TiSnNbS₆ [P3m1, No. 156], -2% strain applied along the [112̄0] axis; PBE+D3(BJ); volume: 19.4 A^3/atom
SnSi3O8 [P3m1]; HSE06@PBE; theoretical direct gap E_g,dir: 5.158 eV
CuPt-ordered Ga₀.₅Al₀.₅As [R3m, No. 160], +3% strain applied along the [11̄00] axis; HSE06@PBE; theoretical direct gap E_g,dir: 1.047 eV
cubic spinel CdCr₂O₄; GGA-PBEsol; volume: 11.3 A^3/atom; vs experiment: volume 11.34 Å³/atom (diffraction)
ordered W₀.₅Mo₀.₅Te₂, 2D form, strained +2% along both in-plane axes; r²SCAN; CBM depth below vacuum: 3.92 eV
Mn₃CoCu₂Al₆ [P4/mmm, No. 123]; SevenNet-0 (machine-learned potential); lowest optical phonon frequency at Γ (imaginary shown as negative): 62.19 1/cm
CaCdZn₂O₄ [Amm2, No. 38], biaxial ε_∥ = +3%, (010) plane; GGA-PBEsol; theoretical direct gap E_g,dir: 0.644 eV
SnGe [F-43m], -0.5% biaxial strain in the (110) plane; GFN1-xTB (tight binding); total energy per atom referenced to zero strain: 0.386 meV/atom; mean in-plane normal stress in the tension-positive convention: -0.465 GPa
GaAlAsSb [R3m, No. 160]; SevenNet-l3i5 (machine-learned potential); compression modulus: 51 GPa
Cu₇Al₂Ga₂ [P6̄m2, No. 187], +3% strain applied along the [11̄00] axis; GGA-PBE; volume: 13.9 A^3/atom
VCrMo₂N₄ [P3̄m1, No. 164], biaxial ε_∥ = -3.6%, (0001) plane; SevenNet-0 (machine-learned potential); volume: 8.9 A^3/atom
LaYH6O6 [P-6]; HSE; theoretical direct gap E_g,dir: 5.597 eV
ordered In₀.₅Ga₀.₅P [P3m1, No. 156]; WC; theoretical electronic band gap: 0.58 eV; vs experiment: In0.5Ga0.5P (phase not stated): band gap 1.83 eV (p-type)
Ag₃CuCl₂Br₂ [R3̄m, No. 166]; GGA-PBEsol; theoretical electronic band gap: 0.00 eV
NbTi₃O₈ [Immm, No. 71], biaxial ε_∥ = -0.5%, (001) plane; GGA-PBEsol; unit cell dimension a: 5.899 Å; b: 6.526 Å; c-axis length: 6.621 Å; volumetric mass density: 4.749 g/cm^3; average nearest-neighbour interatomic distance: 1.959 Å; distance from titanium to the closest atom in its first coordination shell: 1.937 Å
SrPbZrTiO₆ [Pmm2, No. 25]; MACE-MPA-0 (machine-learned potential); lowest optical phonon frequency at Γ (imaginary shown as negative): 20.10 1/cm